Calculated properties

RhCo2 in P-3m1, +2% (0001) biaxial strain
functional: DFT-PBEsol
cell parameter a: 2.621 Å
unit-cell edge length c: 12.06 Å
ρ: 10.22 g/cc
average distance from each atom to its closest neighbor: 2.462 Å
minimum first-shell coordination distance d_min of Co: 2.417 Å
maximum distance from Co to its first-shell neighbors: 2.621 Å

beta-Ge3N4 in P63/m, started as P63/m
functional: DFT-PBE
cell parameter a: 8.122 Å
unit-cell edge length c: 3.111 Å
ρ: 5.118 g/cc
average distance from each atom to its closest neighbor: 1.852 Å
d_min(Ge–any atom): 1.850 Å
expt.: a = 8.028, c = 3.077 Å (β); Ge3N4 (phase not stated): density = 5.24 g/cm³ (298 K)

FeNi5 in P-3m1, under 8 GPa
functional: DFT-PBE
cell parameter a: 2.464 Å
unit-cell edge length c: 12.10 Å
ρ: 9.114 g/cc
average distance from each atom to its closest neighbor: 2.459 Å
minimum first-shell coordination distance d_min of Fe: 2.464 Å
maximum distance from Fe to its first-shell neighbors: 2.476 Å

GaAl4As5 in R3m, +2.4% biaxial strain in the (0001) plane
functional: DFT-PBE
cell parameter a: 4.155 Å
unit-cell edge length c: 49.09 Å
ρ: 3.748 g/cc
average distance from each atom to its closest neighbor: 2.487 Å
minimum first-shell coordination distance d_min of As: 2.481 Å
maximum distance from As to its first-shell neighbors: 2.530 Å

ZnMn3O7 in R-3, +2% (0001) biaxial strain
functional: DFT-PBEsol
cell parameter a: 7.657 Å
unit-cell edge length c: 14.01 Å
ρ: 4.791 g/cc
average distance from each atom to its closest neighbor: 1.888 Å
minimum first-shell coordination distance d_min of O: 1.858 Å
maximum distance from O to its first-shell neighbors: 1.978 Å
expt.: unstrained ZnMn3O7 (R-3): a = 7.55, c = 14.22 Å (X-ray diffraction)

B11 TiAg in P4/nmm, -0.75% biaxial strain in the (001) plane
functional: DFT-PBE
cell parameter a: 2.890 Å
unit-cell edge length c: 8.302 Å
ρ: 7.459 g/cc
average distance from each atom to its closest neighbor: 2.838 Å
minimum first-shell coordination distance d_min of Ag: 2.890 Å
maximum distance from Ag to its first-shell neighbors: 2.962 Å
expt.: unstrained TiAg (tP4, P4/nmm): a = 4.11 Å

CaCuOS in Pmmm, at 20 GPa
functional: DFT-PBE
cell parameter a: 3.212 Å
length of lattice vector b: 4.091 Å
unit-cell edge length c: 4.166 Å
ρ: 4.601 g/cc
average distance from each atom to its closest neighbor: 2.194 Å
minimum first-shell coordination distance d_min of Ca: 2.601 Å

FePtNi6 in Cmcm, +1.5% (010) biaxial strain
functional: DFT-PBEsol
cell parameter a: 7.210 Å
length of lattice vector b: 9.918 Å
unit-cell edge length c: 5.096 Å
ρ: 10.99 g/cc
average distance from each atom to its closest neighbor: 2.462 Å
minimum first-shell coordination distance d_min of Fe: 2.420 Å

Pb3Zr2O7 in I4/mmm
functional: DFT-PBEsol
cell parameter a: 4.139 Å
unit-cell edge length c: 20.93 Å
ρ: 8.482 g/cc
average distance from each atom to its closest neighbor: 2.189 Å

brucite-type H2CdO2
functional: PBE+D3(BJ)
cell parameter a: 3.553 Å
unit-cell edge length c: 4.583 Å
ρ: 4.853 g/cc
average distance from each atom to its closest neighbor: 1.247 Å
d_min(Cd–any atom): 2.331 Å
expt.: a = 3.48, c = 4.67 Å (CdI2 type), density = 4.79 g/cm³ (given as specific gravity)

rock-salt lanthanum monosulphide in Fm-3m, under 3 GPa
functional: DFT-PBE
cell parameter a: 5.815 Å
ρ: 5.775 g/cc
average distance from each atom to its closest neighbor: 2.908 Å
minimum first-shell coordination distance d_min of S: 2.908 Å
maximum distance from S to its first-shell neighbors: 2.908 Å
volumetric change: -3.368 %
expt.: LaS (Fm-3m) at ambient pressure: a = 5.855 Å, density = 5.75 g/cm³ (293 K)

MgZnO2 in P3m1, at 5 GPa
functional: DFT-PBE
cell parameter a: 3.240 Å
unit-cell edge length c: 10.39 Å
ρ: 4.278 g/cc
average distance from each atom to its closest neighbor: 1.970 Å
minimum first-shell coordination distance d_min of O: 1.959 Å
maximum distance from O to its first-shell neighbors: 1.988 Å